1. rhombohedral Zr₄TiN₅ (space group R-3m): RPBE electronic density of states near the Fermi level (within about 0.2 eV) 0.344 states/eV per atom
2. orthorhombic vanadium(III) oxychloride (space group Pmmn), biaxial ε_∥ = -1.6%, (001) plane: r²SCAN+D3(BJ) V/N 16 Å3/atom; vs experimental value: unstrained VOCl (Pmmn): volume = 16.44 Å³/atom (diffraction)
3. rhombohedral MnCoSn₂O₆ (space group R3), biaxial ε_∥ = +1.5%, (0001) plane: GGA-PBE (remark: not the ground state; doubtful) electronic density of states near the Fermi level (within about 0.2 eV) 0.837 states/eV per atom, spin polarization around the Fermi energy -60.59 %, energy relative to the unstrained structure 24.69 meV atom⁻¹
4. tetragonal Sn₃PbSe₂Te₂ (space group I4/mmm), biaxial ε_∥ = +3%, (001) plane: MACE-MPA-0 (machine-learned potential) energy relative to the unstrained structure 16.64 meV atom⁻¹, half-trace of the in-plane stress tensor (compression negative) 2.667 GPa
5. cubic Mg₃ZnO₄ (space group P-43m), biaxial ε_∥ = -1%, (001) plane: GGA-PBE lowest optical phonon frequency at Γ (imaginary shown as negative) 176.5 1/cm, direction-averaged optical dielectric constant 3.350, orientationally averaged refractive index in the long-wavelength limit 1.830, optical anisotropy Δn (n_e − n_o) -0.003
6. tetragonal In₄P₂AsSb (space group P-4m2): PBE+D4 lowest optical phonon frequency at Γ (imaginary shown as negative) 49.93 1/cm
7. orthorhombic HfGe₂NbO₈ (space group C222): GGA-PBE V/N 13 Å3/atom
8. orthorhombic Mn₂SbBi (space group Amm2): GGA-PBE formation energy 0.2 eV per atom